Relaxed structures from a DFT study of Ni on La's site in La2O3 (P-3m1)

They can include metastable forms and reference structures, such as a clean host or a free molecule. Learned potentials proposed many of the starting structures, and made any amorphous part.

A periodic cell (La23NiO36, charge -1, atomic moments summing to 1.9 μB), relaxed in r2SCAN:
60
Lattice="7.8705 0 -6.1266 -3.9353 6.8161 -6.1266 3.9353 6.8161 6.1266" pbc="T T T"
O 5.928 5.801 -8.365
O 1.943 5.675 -8.298
La 1.907 7.943 -7.697
La 3.967 4.561 -7.64
La 5.939 7.996 -7.622
O 3.91 9.084 -7.489
O 5.741 3.583 -6.312
O -0.07 6.86 -6.088
O 6.157 10.258 -6.109
O 3.994 6.556 -6.008
La 3.978 9.041 -4.75
La 3.957 2.245 -4.589
Ni 8.64 2.753 -4.62
La 5.888 5.588 -4.635
La 1.979 5.654 -4.637
La -1.989 5.784 -4.634
La 0.045 9.133 -4.648
La 7.892 9.107 -4.616
La 5.974 12.541 -4.619
O 3.991 11.314 -4.083
O -0.046 4.56 -3.972
O 5.918 7.919 -4.021
O 2.011 7.953 -4.048
O -2.145 8.148 -3.991
O 5.845 1.119 -3.913
O 7.919 4.331 -3.945
O 3.92 4.494 -3.903
O 7.929 11.38 -3.939
O 0.001 2.295 -2.159
O 1.943 5.676 -2.193
O 5.926 5.661 -2.19
O 9.785 5.713 -2.171
O 0.036 9.028 -2.247
O 3.961 9.064 -2.238
O 7.863 9.069 -2.181
O 2.038 12.469 -2.236
O 3.873 2.271 -2.122
La 2.006 7.945 -1.556
La 5.923 7.95 -1.552
La 3.945 11.306 -1.566
La 1.91 1.085 -1.502
La -0.049 4.559 -1.507
La 3.924 4.556 -1.5
La 7.879 4.577 -1.473
La 0.008 11.358 -1.515
La 9.864 7.994 -1.446
O 0.057 13.396 -0.18
O 2.004 10.178 -0.062
O 0.037 6.772 0.019
O 3.901 6.821 -0.029
O 7.855 6.829 -0.025
O 5.845 10.219 -0.007
O 1.934 3.45 0.065
O 5.671 3.548 0.081
La 1.973 5.728 1.543
La 5.918 5.667 1.491
La 3.94 9.119 1.5
O 3.908 4.589 2.193
O 1.997 7.975 2.208
O 5.89 7.956 2.165

A periodic cell (La23NiO36, charge -1, atomic moments summing to 1.9 μB), relaxed in r2SCAN with forces of up to 0.22 eV/Å left:
60
Lattice="7.8705 0 -6.1266 -3.9353 6.8161 -6.1266 3.9353 6.8161 6.1266" pbc="T T T"
O 5.926 5.763 -8.364
O 1.968 5.704 -8.292
O 3.984 9.121 -8.35
La 2.006 7.991 -7.763
La 3.965 4.557 -7.644
La 5.903 7.983 -7.642
O 5.709 3.626 -6.266
O 5.925 10.165 -6.159
O -0.027 6.798 -6.06
O 4.005 6.828 -6.141
O 7.892 6.813 -6.088
O 1.999 10.218 -6.126
La 0.047 9.107 -4.668
La 3.937 2.287 -4.597
La 5.904 5.617 -4.624
La -1.985 5.729 -4.636
La 1.925 5.669 -4.621
La 3.968 9.061 -4.642
La 7.885 9.071 -4.596
La 5.95 12.541 -4.624
Ni 8.582 2.703 -4.224
O -2.062 8.077 -4.089
O 5.771 1.094 -3.982
O 7.913 4.428 -4.03
O 1.995 7.938 -3.977
O 5.922 7.914 -3.951
O 3.981 11.348 -3.991
O 7.894 11.345 -3.955
O -0.035 4.54 -3.929
O 3.906 4.562 -3.917
O 5.917 5.642 -2.18
O 1.926 5.673 -2.155
O 9.799 5.688 -2.193
O 0.008 9.039 -2.241
O 3.945 9.078 -2.198
O 7.869 9.061 -2.157
O 2.022 12.5 -2.188
O -0.005 2.275 -2.114
O 3.899 2.284 -2.104
La 7.878 4.534 -1.492
La 3.906 4.558 -1.485
La 5.913 7.931 -1.513
La 1.97 7.952 -1.527
La 0.007 11.358 -1.53
La 3.962 11.35 -1.524
La 1.915 1.121 -1.423
La -0.05 4.525 -1.429
La 9.861 7.954 -1.427
O 0.009 13.365 -0.17
O 3.923 6.822 -0.011
O 7.827 6.804 -0.034
O 1.975 10.191 -0.025
O 5.846 10.235 0.015
O 1.998 3.471 0.075
La 1.998 5.703 1.512
La 5.952 5.7 1.524
La 3.938 9.112 1.533
O 3.977 4.561 2.151
O 1.988 7.969 2.22
O 5.894 7.968 2.201

A periodic cell (La23NiO36, charge +3, atomic moments summing to 1.9 μB), relaxed in r2SCAN with forces of up to 0.50 eV/Å left:
60
Lattice="7.8705 0 -6.1266 -3.9353 6.8161 -6.1266 3.9353 6.8161 6.1266" pbc="T T T"
O 3.94 9.213 -8.705
O 5.948 5.733 -8.311
O 1.994 5.761 -8.271
La 3.917 4.594 -7.689
La 5.79 8.025 -7.703
La 1.999 8.058 -7.62
O 5.933 3.468 -6.188
O 2.12 10.222 -6.215
O 5.79 10.22 -6.188
O 2.096 3.419 -6.14
O 0.049 6.95 -6.078
O 4.034 6.985 -6.148
O 7.981 6.587 -5.922
O 7.789 0.308 -5.813
O 7.066 3.523 -5.32
La 5.897 5.842 -4.7
La 3.943 2.327 -4.607
La -1.95 5.651 -4.628
La 1.998 5.755 -4.644
La -0.013 9.101 -4.635
La 7.991 9.055 -4.579
La 5.881 12.492 -4.572
La 3.967 9.143 -4.523
Ni 7.821 1.482 -4.283
O 4.007 4.605 -4.059
O -2.21 8.041 -4.128
O 6.075 1.197 -4.022
O 0.043 4.59 -4.035
O 7.861 11.352 -3.982
O 1.991 8.035 -3.94
O 5.973 8.036 -3.918
O 3.929 11.402 -3.828
O 6.135 5.697 -2.357
O 9.831 5.619 -2.251
O 0.052 2.325 -2.176
O 4.02 2.303 -2.237
O 2.044 5.742 -2.243
O -0.051 8.998 -2.147
O 8.025 9.111 -2.102
O 3.995 9.099 -2.049
O 1.918 12.597 -1.969
La 4.054 4.603 -1.589
La 0.131 4.591 -1.537
La 9.96 7.908 -1.531
La 2.013 7.981 -1.53
La 6.023 7.977 -1.503
La 0.011 11.255 -1.515
La 2.023 1.284 -1.404
La 7.905 4.55 -1.366
La 3.94 11.411 -1.436
O 2.351 3.64 -0.114
O 7.92 6.736 0.04
O 1.922 10.228 0.013
O 4.02 6.708 0.076
La 2.17 5.672 1.415
La 4.014 9.119 1.508
La 5.932 5.751 1.626
O 2.084 7.929 2.156
O 5.977 8.013 2.207
O 4.061 4.492 2.269

A periodic cell (La23NiO36, charge -2, atomic moments summing to 1 μB), relaxed in r2SCAN with forces of up to 0.16 eV/Å left:
60
Lattice="7.8705 0 -6.1266 -3.9353 6.8161 -6.1266 3.9353 6.8161 6.1266" pbc="T T T"
O 1.96 5.667 -8.297
O 5.938 5.734 -8.312
O 3.941 9.1 -8.203
La 1.968 7.952 -7.751
La 5.916 7.98 -7.655
La 3.966 4.543 -7.647
O 5.667 3.559 -6.292
O -0.048 6.801 -6.104
O 3.926 6.788 -6.119
O 5.98 10.184 -6.136
La 3.94 9.062 -4.686
La 3.941 2.263 -4.599
La 5.899 5.606 -4.634
La 1.935 5.694 -4.632
La -1.984 5.751 -4.61
La -0.029 9.145 -4.63
La 7.884 9.064 -4.611
La 5.956 12.514 -4.623
O 5.738 1.041 -3.964
O 3.895 4.544 -3.966
O 7.859 4.48 -3.989
O 5.907 7.919 -4.009
O -2.026 8.013 -4.012
O 1.964 7.964 -4.012
O 3.979 11.342 -4.024
O 7.907 11.338 -3.954
Ni 8.684 2.757 -3.898
O -0.023 4.536 -3.931
O 3.942 9.076 -2.255
O 1.926 5.7 -2.208
O 5.909 5.675 -2.211
O 0.031 9.047 -2.194
O 7.862 9.051 -2.191
O 2.035 12.504 -2.199
O 0.001 2.28 -2.109
O 3.91 2.267 -2.145
O 9.802 5.723 -2.136
La 3.902 4.552 -1.519
La 7.856 4.559 -1.524
La 5.898 7.937 -1.542
La 1.987 7.953 -1.54
La 3.949 11.331 -1.543
La 0.007 11.37 -1.524
La 1.935 1.118 -1.435
La -0.009 4.533 -1.441
La 9.853 7.988 -1.427
O 0.065 13.338 -0.151
O 2.175 3.594 -0.05
O 5.88 3.474 0.003
O 0.041 6.789 0.016
O 3.951 6.849 -0.049
O 7.799 6.834 -0.045
O 2.018 10.155 -0.038
O 5.82 10.205 -0.019
La 1.962 5.646 1.549
La 5.947 5.697 1.51
La 3.931 9.098 1.527
O 3.984 4.598 2.184
O 1.989 7.958 2.218
O 5.885 7.967 2.209

A periodic cell (La23NiO36, charge -2, net moment 1 μB), relaxed in HSE06 with forces of up to 0.14 eV/Å left:
60
Lattice="7.8705 0 -6.1266 -3.9353 6.8161 -6.1266 3.9353 6.8161 6.1266" pbc="T T T"
O 1.947 5.634 -8.321
O 5.935 5.771 -8.316
La 1.894 7.891 -7.696
La 5.958 8.008 -7.695
La 3.962 4.531 -7.644
O 3.901 9.071 -7.516
O 5.652 3.537 -6.308
O -0.025 6.79 -6.122
O 6.162 10.251 -6.113
O 3.919 6.531 -6.024
La 3.958 9.051 -4.776
La 3.939 2.229 -4.569
La 5.854 5.59 -4.646
La 1.966 5.659 -4.63
La -1.964 5.762 -4.604
La 7.878 9.089 -4.638
La 0.032 9.174 -4.644
La 5.973 12.51 -4.629
Ni 8.866 2.875 -4.432
O 5.888 7.918 -4.051
O 2.004 7.958 -4.059
O 3.979 11.313 -4.082
O 7.871 4.481 -3.986
O -2.019 8.041 -4.014
O 5.749 1.044 -3.884
O -0.032 4.541 -3.928
O 3.903 4.479 -3.895
O 7.939 11.369 -3.942
O 0.051 9.064 -2.25
O 3.95 9.068 -2.269
O 1.93 5.698 -2.195
O 5.899 5.667 -2.214
O 9.783 5.718 -2.164
O 7.832 9.041 -2.218
O 2.049 12.486 -2.214
O -0.001 2.292 -2.111
O 3.882 2.254 -2.098
La 7.861 4.572 -1.563
La 5.888 7.939 -1.569
La 1.999 7.96 -1.567
La 3.946 11.3 -1.567
La 1.91 1.095 -1.453
La 3.903 4.547 -1.487
La -0.025 4.552 -1.463
La 9.833 7.996 -1.454
La 0.004 11.377 -1.513
O 0.054 13.353 -0.177
O 2.027 10.161 -0.063
O 2.083 3.561 0.032
O 0.043 6.829 -0.015
O 7.83 6.84 -0.039
O 3.919 6.86 -0.049
O 5.816 10.199 -0.019
O 5.683 3.582 0.079
La 5.929 5.687 1.498
La 3.938 9.113 1.525
La 1.966 5.715 1.55
O 3.941 4.634 2.209
O 1.996 7.985 2.216
O 5.872 7.963 2.206

A periodic cell (La23NiO36, charge -3), relaxed in HSE06 with forces of up to 0.10 eV/Å left:
60
Lattice="7.8705 0 -6.1266 -3.9353 6.8161 -6.1266 3.9353 6.8161 6.1266" pbc="T T T"
O 1.949 5.604 -8.325
O 5.943 5.781 -8.322
La 3.977 4.525 -7.65
La 1.856 7.851 -7.668
La 5.905 8.053 -7.741
O 3.821 9.009 -7.238
O 5.643 3.505 -6.307
O -0.028 6.743 -6.168
O 6.178 10.272 -6.118
O 3.907 6.429 -6.02
La 3.941 9.064 -4.77
La 5.867 5.576 -4.662
La 1.981 5.658 -4.654
La 7.893 9.074 -4.656
La 3.961 2.217 -4.571
La -1.958 5.759 -4.609
La -0.03 9.244 -4.642
La 5.986 12.51 -4.631
O 5.888 7.917 -4.092
O 1.966 7.989 -4.114
O 3.981 11.329 -4.091
Ni 8.831 2.825 -3.96
O 7.857 4.41 -3.96
O -2.026 8.04 -4.024
O 7.954 11.364 -3.956
O 5.766 1.026 -3.858
O -0.026 4.534 -3.942
O 3.919 4.467 -3.906
O 1.943 5.754 -2.272
O 7.84 9.042 -2.254
O 3.945 9.068 -2.269
O 5.948 5.692 -2.249
O 0.067 9.067 -2.23
O 2.043 12.496 -2.22
O 3.899 2.23 -2.108
O -0.008 2.296 -2.121
O 9.757 5.743 -2.139
La 7.867 4.498 -1.588
La 5.899 7.939 -1.587
La 1.999 7.962 -1.584
La 3.929 11.306 -1.574
La 1.908 1.117 -1.459
La 0.04 4.566 -1.485
La 3.918 4.564 -1.511
La 9.831 7.999 -1.469
La -0.023 11.394 -1.527
O 2.144 3.684 -0.205
O 0.043 13.363 -0.174
O 3.982 6.889 -0.08
O 2.034 10.161 -0.052
O 0.101 6.776 0.01
O 7.825 6.914 -0.005
O 5.817 10.185 -0.027
O 5.623 3.666 0.087
La 1.923 5.645 1.543
La 5.929 5.704 1.481
La 3.936 9.098 1.512
O 3.943 4.671 2.212
O 2.004 7.959 2.193
O 5.872 7.982 2.221

A periodic cell (La23NiO36, charge -1), relaxed in HSE06:
60
Lattice="7.8705 0 -6.1266 -3.9353 6.8161 -6.1266 3.9353 6.8161 6.1266" pbc="T T T"
O 4.041 9.152 -8.593
O 1.959 5.717 -8.292
O 5.91 5.739 -8.349
La 2.039 8.018 -7.793
La 3.942 4.56 -7.663
La 5.888 7.988 -7.689
O 5.654 3.64 -6.283
O 3.967 6.967 -6.234
O 5.851 10.143 -6.223
O 2.124 10.175 -6.224
O 1.917 3.442 -6.092
O 7.872 6.814 -6.083
O -0.034 6.748 -6.031
La 3.909 2.319 -4.572
La 5.94 5.624 -4.628
La -2.006 5.717 -4.617
La 1.891 5.663 -4.58
La 0.022 9.071 -4.635
La 3.954 9.063 -4.628
La 7.884 9.055 -4.602
La 5.93 12.55 -4.613
Ni 8.776 2.799 -4.152
O 7.912 4.469 -4.051
O -2.025 8.03 -4.077
O 5.669 1.072 -3.963
O 5.915 7.918 -3.957
O 7.86 11.334 -3.967
O 3.977 11.356 -3.98
O -0.037 4.53 -3.898
O 3.913 4.6 -3.915
O 1.992 7.907 -3.939
O 5.934 5.652 -2.203
O 9.832 5.691 -2.216
O 0.028 9.039 -2.228
O 3.945 9.084 -2.174
O 7.866 9.064 -2.181
O 2.021 12.507 -2.185
O -0.017 2.272 -2.098
O 1.936 5.622 -2.068
O 3.869 2.321 -2.027
La 0.019 11.356 -1.55
La 7.905 4.514 -1.55
La 3.982 4.597 -1.515
La 1.981 7.945 -1.516
La 5.916 7.935 -1.531
La 3.962 11.358 -1.53
La 1.891 1.102 -1.4
La -0.094 4.52 -1.414
La 9.835 7.95 -1.45
O 0.008 13.326 -0.182
O 7.824 6.822 -0.051
O 3.984 6.813 -0.039
O 1.971 10.183 -0.012
O 1.866 3.351 0.35
La 2.005 5.675 1.519
La 5.977 5.727 1.531
La 3.931 9.111 1.555
O 4.022 4.551 2.108
O 1.988 7.963 2.2
O 5.888 7.976 2.219

A periodic cell (La23NiO36, charge +3, net moment 4 μB), relaxed in HSE06 with forces of up to 0.15 eV/Å left:
60
Lattice="7.8705 0 -6.1266 -3.9353 6.8161 -6.1266 3.9353 6.8161 6.1266" pbc="T T T"
O 5.929 5.787 -8.356
O 3.936 9.297 -8.43
O 2.003 5.773 -8.216
La 5.837 8.033 -7.65
La 3.932 4.624 -7.649
La 1.961 8.055 -7.585
O 7.662 13.269 -6.339
O 5.888 10.183 -6.184
O 2.081 3.411 -6.097
O 0.006 6.955 -6.102
O 4.127 6.951 -6.095
O 6.128 3.501 -6.039
O 7.925 6.703 -5.981
O 7.263 3.642 -5.148
La -2.014 5.683 -4.665
La 5.948 5.84 -4.65
La 3.975 2.3 -4.586
La 2.003 5.687 -4.6
La 0.048 9.057 -4.619
La 5.985 12.568 -4.566
La 4.018 9.1 -4.511
La 7.992 9.118 -4.547
O -2.368 8.154 -4.299
Ni 7.78 2.083 -4.123
O 6.124 1.239 -3.988
O 0.002 4.601 -4.022
O 4.036 4.604 -4.014
O 2.026 7.969 -3.947
O 6.007 8.031 -3.861
O 3.998 11.381 -3.949
O 7.885 11.373 -3.885
O 9.662 5.578 -2.41
O 6.104 5.679 -2.259
O 0.063 2.302 -2.163
O 3.971 2.303 -2.205
O 2.037 5.669 -2.175
O -0.035 8.937 -2.241
O 3.989 9.093 -2.074
O 2.003 12.498 -2.147
O 8.039 9.146 -2.044
La 0.022 4.585 -1.566
La 4.123 4.62 -1.607
La -0.034 11.309 -1.552
La 1.991 1.123 -1.513
La 9.962 7.824 -1.528
La 2.006 7.954 -1.534
La 6.041 8.014 -1.476
La 3.968 11.386 -1.511
La 7.939 4.602 -1.204
O 2.183 3.525 -0.16
O 5.939 3.398 -0.044
O 3.993 6.717 0.045
O 7.987 6.808 0.03
O 1.889 10.255 0.026
La 2.126 5.785 1.399
La 4.021 9.133 1.528
La 5.917 5.687 1.591
O 3.974 4.503 2.155
O 2.088 7.956 2.157
O 5.974 7.965 2.175

A periodic cell (La23NiO36, charge +2, net moment 3 μB), relaxed in HSE06 with forces of up to 0.31 eV/Å left:
60
Lattice="7.8705 0 -6.1266 -3.9353 6.8161 -6.1266 3.9353 6.8161 6.1266" pbc="T T T"
O 3.927 9.305 -8.441
O 5.953 5.749 -8.314
O 2.017 5.762 -8.206
La 5.83 8.019 -7.67
La 3.944 4.596 -7.642
La 1.986 8.052 -7.585
O 7.636 13.283 -6.316
O 2.026 10.213 -6.172
O 5.877 10.19 -6.176
O 2.061 3.394 -6.142
O 6.066 3.454 -6.057
O -0.017 6.95 -6.076
O 4.103 6.973 -6.116
O 7.929 6.687 -5.969
O 7.229 3.606 -5.17
La -0.043 9.138 -4.661
La 3.992 2.296 -4.61
La -1.98 5.659 -4.629
La 1.979 5.735 -4.603
La 5.928 5.825 -4.643
La 7.993 9.082 -4.557
La 5.991 12.542 -4.563
La 3.994 9.114 -4.533
O -2.396 8.068 -4.21
Ni 7.78 2.061 -4.124
O 3.994 4.598 -4.054
O 6.136 1.208 -3.983
O 0.023 4.58 -4.009
O 1.991 8.018 -3.979
O 5.986 8.029 -3.885
O 3.995 11.392 -3.932
O 7.897 11.352 -3.878
O 9.668 5.56 -2.412
O 4.02 2.259 -2.251
O 6.121 5.687 -2.289
O 2.009 5.746 -2.22
O -0.071 8.969 -2.244
O 0.07 2.297 -2.144
O 3.972 9.1 -2.098
O 8.025 9.12 -2.069
O 2.027 12.548 -2.114
La 4.035 4.577 -1.58
La 9.96 7.809 -1.552
La 1.974 7.997 -1.576
La 2.028 1.193 -1.473
La 0.096 4.566 -1.499
La 6.009 7.989 -1.493
La -0.024 11.334 -1.526
La 3.966 11.392 -1.503
La 7.913 4.609 -1.223
O 2.38 3.631 -0.122
O 7.984 6.803 0.035
O 1.895 10.25 0.014
O 4.024 6.733 0.05
La 2.157 5.705 1.361
La 4.018 9.119 1.526
La 5.937 5.726 1.613
O 2.095 7.947 2.149
O 4.034 4.543 2.216
O 5.981 8.002 2.188

A periodic cell (La23NiO36, charge +2, net moment 1 μB), relaxed in DD-RSH-CAM with forces of up to 0.12 eV/Å left:
60
Lattice="7.8705 0 -6.1266 -3.9353 6.8161 -6.1266 3.9353 6.8161 6.1266" pbc="T T T"
O 3.942 9.298 -8.404
O 5.968 5.727 -8.264
O 1.982 5.734 -8.22
La 3.933 4.595 -7.653
La 2.056 8.044 -7.661
La 5.801 8.013 -7.727
O 5.929 3.457 -6.152
O -0.022 6.907 -6.068
O 4.052 6.964 -6.147
O 5.902 10.333 -6.14
O 7.071 3.64 -5.279
La 5.904 5.829 -4.691
La 4.037 2.273 -4.614
La -1.905 5.678 -4.558
La 1.983 5.729 -4.599
La -0.063 9.09 -4.647
La 7.968 9.115 -4.595
La 3.949 9.118 -4.538
La 5.902 12.472 -4.51
Ni 7.826 2.051 -4.213
O 6.101 1.116 -4.082
O 3.985 4.593 -4.059
O -2.196 8.001 -4.066
O 0.053 4.559 -3.974
O 1.975 8.006 -3.958
O 5.965 8.052 -3.946
O 3.946 11.384 -3.857
O 7.9 11.383 -3.9
O 4.073 2.279 -2.253
O 9.769 5.633 -2.338
O 6.111 5.708 -2.34
O 2.033 5.728 -2.204
O -0.054 9.009 -2.167
O 0.063 2.27 -2.13
O 3.956 9.079 -2.11
O 7.986 9.123 -2.129
O 1.93 12.564 -2.066
La 4.054 4.573 -1.593
La 9.895 7.903 -1.604
La 1.981 7.978 -1.555
La -0.022 11.253 -1.552
La 2.085 1.236 -1.494
La 5.991 7.995 -1.529
La 3.915 11.379 -1.451
La 0.115 4.541 -1.446
La 7.895 4.608 -1.264
O 2.366 3.587 -0.141
O 0.003 13.465 -0.122
O 6.015 3.448 -0.042
O 7.908 6.788 0.024
O 1.904 10.233 -0.019
O 5.947 10.194 -0.043
O 4.013 6.732 0.105
O 0.138 6.625 0.2
La 2.175 5.738 1.389
La 4.055 9.117 1.543
La 5.916 5.715 1.621
O 4.018 4.499 2.237
O 2.075 7.986 2.154
O 6.004 7.994 2.209

A periodic cell (La23NiO36, charge +1, net moment 4 μB), relaxed in DD-RSH-CAM with forces of up to 0.18 eV/Å left:
60
Lattice="7.8705 0 -6.1266 -3.9353 6.8161 -6.1266 3.9353 6.8161 6.1266" pbc="T T T"
O 5.926 5.699 -8.347
O 1.926 5.787 -8.282
O 3.936 9.077 -8.079
La 3.848 4.625 -7.675
La 5.908 7.889 -7.544
La 1.913 8.014 -7.533
O 5.804 3.493 -6.261
O 7.729 13.283 -6.303
O 2.044 3.447 -6.176
O 7.814 6.642 -6.079
O 4.009 6.734 -6.103
O -0.131 6.944 -6.081
O 5.918 10.271 -6.113
La 3.957 2.257 -4.597
La -2.033 5.722 -4.627
La 1.996 5.676 -4.605
La 5.951 5.684 -4.553
La -0.105 9.099 -4.61
La 3.955 9.126 -4.581
La 7.909 9.121 -4.569
La 5.958 12.596 -4.623
O 7.817 4.078 -4.088
O 6.239 1.381 -4.018
O 3.977 4.53 -3.968
O -0.015 4.559 -4.013
O 1.976 7.983 -4.013
O -2.356 8.121 -4.004
O 3.945 11.387 -3.975
O 5.924 7.974 -3.949
O 7.847 11.382 -3.908
Ni 7.859 2.251 -3.838
O 3.973 2.195 -2.259
O 9.722 5.607 -2.306
O -0.013 2.273 -2.188
O 1.967 5.714 -2.239
O 6.04 5.723 -2.185
O -0.055 8.955 -2.195
O 3.946 9.114 -2.166
O 1.981 12.526 -2.195
O 7.932 9.111 -2.149
La 0.052 4.55 -1.58
La 9.88 7.832 -1.562
La 1.982 7.952 -1.568
La 1.96 1.18 -1.509
La 3.967 4.546 -1.523
La 5.944 7.987 -1.524
La -0.029 11.333 -1.519
La 3.901 11.394 -1.547
La 7.892 4.55 -1.414
O 2.295 3.534 -0.175
O 5.857 3.416 -0.036
O 3.951 6.776 -0.039
O 1.906 10.242 0
O 8.038 6.857 0.054
La 1.938 5.568 1.453
La 5.865 5.686 1.547
La 3.91 9.082 1.5
O 1.98 7.894 2.123
O 5.904 7.983 2.128
O 3.933 4.53 2.188

A periodic cell (La23NiO36, net moment 1 μB), relaxed in DD-RSH-CAM with forces of up to 0.10 eV/Å left:
60
Lattice="7.8705 0 -6.1266 -3.9353 6.8161 -6.1266 3.9353 6.8161 6.1266" pbc="T T T"
O 4.028 9.154 -8.56
O 5.91 5.759 -8.393
O 1.951 5.74 -8.268
La 2.022 8.03 -7.782
La 3.951 4.574 -7.662
La 5.894 7.977 -7.642
O 5.683 3.709 -6.267
O 4.026 6.965 -6.218
O 5.852 10.144 -6.224
O 2.116 10.17 -6.195
O 1.923 3.446 -6.086
O 7.855 6.794 -6.079
O -0.07 6.784 -6.005
La 3.915 2.33 -4.57
La 1.89 5.641 -4.577
La 5.942 5.646 -4.636
La -2.013 5.702 -4.642
La 0.071 9.041 -4.636
La 3.968 9.059 -4.614
La 7.891 9.077 -4.583
La 5.927 12.563 -4.591
Ni 8.66 2.742 -4.176
O 5.695 1.105 -3.955
O 7.958 4.429 -4.019
O -2.053 8.097 -4.049
O 7.854 11.344 -3.952
O 3.984 11.352 -3.97
O -0.043 4.528 -3.919
O 3.926 4.607 -3.918
O 2.001 7.893 -3.941
O 5.93 7.933 -3.939
O 5.958 5.656 -2.213
O 9.838 5.686 -2.241
O 0.027 9.024 -2.244
O 3.945 9.075 -2.159
O 7.887 9.067 -2.161
O 2.014 12.493 -2.209
O -0.012 2.265 -2.126
O 1.938 5.607 -2.071
O 3.859 2.338 -2.022
La 0.02 11.349 -1.556
La 1.896 1.081 -1.453
La -0.119 4.526 -1.463
La 7.918 4.54 -1.492
La 4.011 4.622 -1.549
La 1.977 7.937 -1.524
La 5.935 7.944 -1.535
La 9.854 7.929 -1.474
La 3.965 11.35 -1.536
O 0.01 13.32 -0.176
O 7.855 6.779 -0.063
O 3.957 6.793 -0.024
O 1.946 10.207 -0.006
O 1.739 3.286 0.362
La 2.022 5.723 1.506
La 5.971 5.706 1.528
La 3.943 9.107 1.542
O 3.989 4.525 2.076
O 1.991 7.965 2.192
O 5.905 7.967 2.198

A periodic cell (La23NiO36, charge -1, net moment 2 μB), relaxed in DD-RSH-CAM:
60
Lattice="7.8705 0 -6.1266 -3.9353 6.8161 -6.1266 3.9353 6.8161 6.1266" pbc="T T T"
O 1.914 5.728 -8.309
O 5.931 5.745 -8.348
O 3.919 9.085 -8.009
La 3.948 4.54 -7.635
La 1.936 7.947 -7.601
La 5.906 7.94 -7.607
O 5.66 3.574 -6.271
O 3.921 6.723 -6.113
O 7.866 6.672 -6.078
O -0.123 6.902 -6.079
O 5.988 10.247 -6.123
La 3.936 9.083 -4.655
La 4.028 2.257 -4.608
La 5.934 5.586 -4.615
La 1.968 5.67 -4.603
La -2.011 5.784 -4.605
La -0.098 9.119 -4.61
La 7.883 9.088 -4.603
La 5.97 12.556 -4.609
O -0.034 4.547 -3.98
O 5.897 7.931 -4.021
O 1.954 7.971 -4.024
O 3.961 11.356 -4.018
O 6.107 1.236 -3.944
Ni 7.855 2.272 -3.891
O 7.898 4.291 -3.946
O 3.926 4.524 -3.938
O -2.19 8.1 -3.946
O 7.894 11.355 -3.935
O 3.937 9.085 -2.254
O 3.971 2.219 -2.222
O 0.001 2.276 -2.158
O 1.933 5.711 -2.224
O 5.987 5.698 -2.199
O 9.781 5.68 -2.212
O -0.02 9.011 -2.189
O 7.866 9.043 -2.218
O 2.017 12.513 -2.218
La 1.983 7.956 -1.564
La 5.895 7.958 -1.564
La 3.931 11.339 -1.56
La 1.972 1.156 -1.512
La -0.014 4.543 -1.514
La 3.932 4.54 -1.511
La 7.888 4.562 -1.479
La 9.854 7.942 -1.51
La 0.007 11.37 -1.506
O 2.242 3.548 -0.155
O 3.984 6.849 -0.075
O 1.981 10.165 -0.076
O 5.856 10.232 -0.066
O -0.008 13.334 -0.144
O 5.831 3.479 0.013
O 7.991 6.875 0.045
La 1.915 5.598 1.521
La 5.9 5.684 1.524
La 3.937 9.09 1.506
O 3.931 4.566 2.198
O 1.986 7.925 2.151
O 5.918 7.979 2.152

A periodic cell (La23NiO36, charge -2, net moment 1 μB), relaxed in DD-RSH-CAM with forces of up to 0.16 eV/Å left:
60
Lattice="7.8705 0 -6.1266 -3.9353 6.8161 -6.1266 3.9353 6.8161 6.1266" pbc="T T T"
O 1.946 5.634 -8.325
O 5.936 5.774 -8.325
La 3.963 4.532 -7.655
La 1.882 7.881 -7.692
La 5.955 8.021 -7.722
O 3.884 9.061 -7.505
O 5.648 3.542 -6.305
O -0.014 6.782 -6.129
O 6.172 10.251 -6.129
O 3.903 6.514 -6.018
La 3.958 9.047 -4.782
La 3.948 2.237 -4.558
La 5.837 5.595 -4.645
La -1.964 5.748 -4.612
La 1.971 5.652 -4.616
La 7.877 9.091 -4.635
La 0.037 9.182 -4.632
La 5.979 12.511 -4.623
Ni 8.835 2.859 -4.372
O 5.884 7.919 -4.06
O 2.007 7.957 -4.064
O 3.991 11.306 -4.094
O 7.848 4.484 -4.003
O -2.031 8.02 -4.038
O 5.766 1.055 -3.878
O -0.033 4.543 -3.917
O 3.902 4.477 -3.884
O 7.938 11.366 -3.947
O 0.07 9.056 -2.254
O 3.954 9.065 -2.28
O 1.926 5.691 -2.187
O 5.901 5.669 -2.214
O 9.776 5.748 -2.169
O 7.836 9.039 -2.223
O 2.06 12.494 -2.217
O 0.005 2.297 -2.104
O 3.876 2.255 -2.091
La 7.865 4.565 -1.583
La 5.891 7.941 -1.585
La 2.01 7.957 -1.569
La 3.948 11.293 -1.582
La 1.909 1.089 -1.455
La 3.906 4.549 -1.486
La -0.032 4.56 -1.467
La 9.838 8.011 -1.46
La 0.004 11.387 -1.535
O 0.059 13.347 -0.174
O 2.04 10.152 -0.056
O 0.043 6.839 -0.022
O 7.831 6.847 -0.039
O 3.926 6.869 -0.05
O 5.808 10.195 -0.011
O 2.055 3.549 0.075
O 5.668 3.582 0.086
La 5.935 5.68 1.501
La 3.944 9.114 1.543
La 1.972 5.725 1.554
O 3.951 4.65 2.201
O 1.997 7.99 2.219
O 5.885 7.964 2.215
